intermetallic NbPd6Sn [#123], neutral Nb vacancy (V_Nb), 32 atoms per supercell by MS1 => N(E) within ~0.4 eV of E_F 0.409 states/eV per atom
V2CuAl [P4/mmm] by r2SCAN+D3(BJ)-ATM => N(E) within ~0.4 eV of E_F 0.789 states/eV per atom
LaNi6Ge4 [P-6m2], In substituting for Ge (9-fold site), 1 in 12 by SOGGA => N(E) within ~0.4 eV of E_F 0.590 states/eV per atom
Hf2Mo3Si (hafnium molybdenum silicide) [#194] by r2SCAN+D3(BJ) => N(E) within ~0.4 eV of E_F 0.665 states/eV per atom
intermetallic ZrTi6Sn4 [#12], Al on the Sn site (Al_Sn) (12-fold site), site fraction 1/12 by hybrid DFT (HSE06) => N(E) within ~0.4 eV of E_F 0.704 states/eV per atom
ordered Ta0.5Nb0.5Mo3 [#123] by vdW-DF-cx => N(E) within ~0.4 eV of E_F 0.533 states/eV per atom
TaNi6Zn [P4/mmm] by WC => N(E) within ~0.4 eV of E_F 0.839 states/eV per atom
CaNi3CuB (calcium nickel copper boride) [#191], Co on the Cu site (Co_Cu), site fraction 1/6 by DFT-PBEsol => N(E) within ~0.4 eV of E_F 0.470 states/eV per atom, spin polarization P close to the Fermi level -18.21 %, total spin moment m_s of the cell 1.573 μB, largest on-site spin moment 1.433 μB
CV2 [P-3m1] by mBEEF => N(E) within ~0.4 eV of E_F 0.530 states/eV per atom
intermetallic AgInSn2 [#123], Cd on the Ag site (Cd_Ag), site fraction 1/9 by rev-vdW-DF2 (remark: doubtful) => N(E) within ~0.4 eV of E_F 0.381 states/eV per atom
full-Heusler Pd2ScSn, Ti on the Sc site (Ti_Sc), site fraction 1/8 by DFT (r2SCAN) => N(E) within ~0.4 eV of E_F 0.454 states/eV per atom
HfNb3V2N6 (hafnium niobium vanadium nitride) [#156], neutral vanadium vacancy (Vac_V) (site 1 of 2), 48 atoms per supercell by r2SCAN+D3(BJ)-ATM+SOC => N(E) within ~0.4 eV of E_F 0.354 states/eV per atom
NiCu2In [P4/mmm] by MS-B86bl => N(E) within ~0.4 eV of E_F 0.443 states/eV per atom
Sr2Ir4InGe3 [C222], Cu substituting for Ge (4-fold site), 1 in 9 by DFT (r2SCAN) => N(E) within ~0.4 eV of E_F 0.377 states/eV per atom
LaRh6Si4 [P-6m2], As substituting for Si (8-fold site), 1 in 12 by r2SCAN+SOC => N(E) within ~0.4 eV of E_F 0.353 states/eV per atom
intermetallic Ti8Ir2AgAu [#139] by MS2 => N(E) within ~0.4 eV of E_F 0.535 states/eV per atom
MgV2O4 (magnesium vanadium oxide) [#156] by DFT (r2SCAN) => N(E) within ~0.4 eV of E_F 0.382 states/eV per atom, spin polarization P close to the Fermi level 99.84 %, largest on-site spin moment 1.710 μB; vs measured: MgV2O4 (tetragonally distorted spinel, I-4m2): ordered moment = 0.47 μB (for V, neutron diffraction)
intermetallic BaIrZnIn [#160], neutral Ba vacancy (V_Ba), 32 atoms per supercell by DFT-PBEsol => N(E) within ~0.4 eV of E_F 0.578 states/eV per atom
GeSi3TaW [#99], Nb on the W site (Nb_W), site fraction 1/4 by optB88-vdW => N(E) within ~0.4 eV of E_F 0.257 states/eV per atom
Zr6FeAl2 [P-62m] by hybrid DFT (HSE06) => N(E) within ~0.4 eV of E_F 0.779 states/eV per atom
Nb5Se4 (niobium selenide) [#87], Zn on the Nb site (Zn_Nb) (7-fold site), site fraction 1/15 by hybrid DFT (HSE06) => N(E) within ~0.4 eV of E_F 0.351 states/eV per atom
Nb5Si3 [P63/mcm] by r2SCAN+SOC => N(E) within ~0.4 eV of E_F 0.650 states/eV per atom
Fe4CoGe2 (iron cobalt germanide) [#166] by DFT-PBEsol => N(E) within ~0.4 eV of E_F 0.626 states/eV per atom, spin polarization P close to the Fermi level 6.01 %, largest on-site spin moment 2.330 μB
Ti2WNi [P4/mmm], neutral W vacancy, 32-atom cell by hybrid DFT (HSE06) => N(E) within ~0.4 eV of E_F 0.661 states/eV per atom